Task: estimate the PET-MAD-S 1.6 (machine-learned potential) result for the strontium titanium niobium oxide Sr2TiNbO6 (P4/mmm, #123) (+0.5% strain applied along the [100] axis).
Answer: V/N 12.6 Å^3/atom

Task: estimate the DFT (PBE) result for the lanthanum bismuth gallium oxide LaBiGa2O6 (P4/mmm, #123) (under an applied pressure of 5 GPa).
Answer: V/N 11.6 Å^3/atom

Q: What does MACE-MPA-0 (machine-learned potential) give for HfSiO4 (P2_1, #4)?
A: The V/N is 10.4 Å^3/atom.
In the lab, HfSiO4 (I41/amd) shows a volume of 10.73 Å³/atom (diffraction).

Task: estimate the rVV10 result for the indium scandium aluminum nitride InScAl2N4 (P-42m, #111).
Answer: V/N 13.0 Å^3/atom